r²SCAN gives ordered Cd0.8Zn0.2S (R3m) an a of 4.081 Å, a c-axis lattice parameter of 50.41 Å, a density of 4.627 g cm⁻³, a ⟨d_NN⟩ of 2.480 Å, a shortest Cd–neighbor distance in the first coordination shell of 2.525 Å and a longest Cd–X distance (X = first-shell neighbor) of 2.545 Å.

HSEsol predicts that V2Pt2S6TeSe (Cm) (at the lattice parameters of Nb2Pt2S6TeSe) has a max. atomic spin moment m_s of 1.399 μB.

WC predicts that Co2Cu3NiAl6 (Pm) (uniaxially strained by +4.5% along [001], zero transverse strain) has a DOS near E_F (about ±0.4 eV) of 0.399 states/eV per atom.

LDA (VWN) predicts that Sr2Y2O5 (P4/mmm) has an electron band mass of 0.37 m_e.

BEEF-vdW gives rutile vanadium dioxide (P42/mnm) (+1.5% [110] uniaxial strain) a DOS near E_F (about ±0.2 eV) of 0.515 states/eV per atom, a spin polarisation near the Fermi level of 98.54 % and a max. atomic spin moment m_s of 1.083 μB.

PBEsol gives ordered Hf0.25Ti0.75O2 (R-3m) a heat of formation of -3.02 eV atom⁻¹.

HISS predicts that Ag8CuSn3 (P3m1) has a computed band-gap energy of 0.00 eV.

HSEsol gives LaO2 (Fm-3m) a volume per atom of 15.2 A^3/atom.

SevenNet-l3i5 (machine-learned potential) predicts that Sn4N5 (C2/m) has a heat of formation of 0.35 eV atom⁻¹.

PET-OMat-S (machine-learned potential) predicts that Ag3Ba2SrAsSb2 (Amm2) has a volume per atom of 29.1 A^3/atom.

AM05 gives Ni2CuSn4 (R-3m) a heat of formation of -0.10 eV atom⁻¹.

EAM (force field) predicts that Co2Pd7 (P-31m) has a G_VRH of 59.46 GPa, an isotropic Young's modulus in the Voigt–Reuss–Hill (VRH) scheme of 162.5 GPa, a C11 of 297.6 GPa, a C12 of 163.1 GPa, a C13 of 145.1 GPa and a C33 of 320.0 GPa.

LDA gives CO2 (Pbcn) a computed direct gap E_g,dir of 6.344 eV.

r²SCAN predicts that calcium hydride (CaH2) (P42/mnm) has a volume per atom of 15.7 A^3/atom. As measured, CaH2 (Pnma) has a volume of 12.25 Å³/atom (150 K, diffraction).

GW (G0W0@r2SCAN) gives Cs2CaCd2S4 (C2/m) a computed direct gap E_g,dir of 3.526 eV.

HSE06+D3(BJ) gives C7Br9N (Fdd2) a computed band-gap energy of 4.01 eV.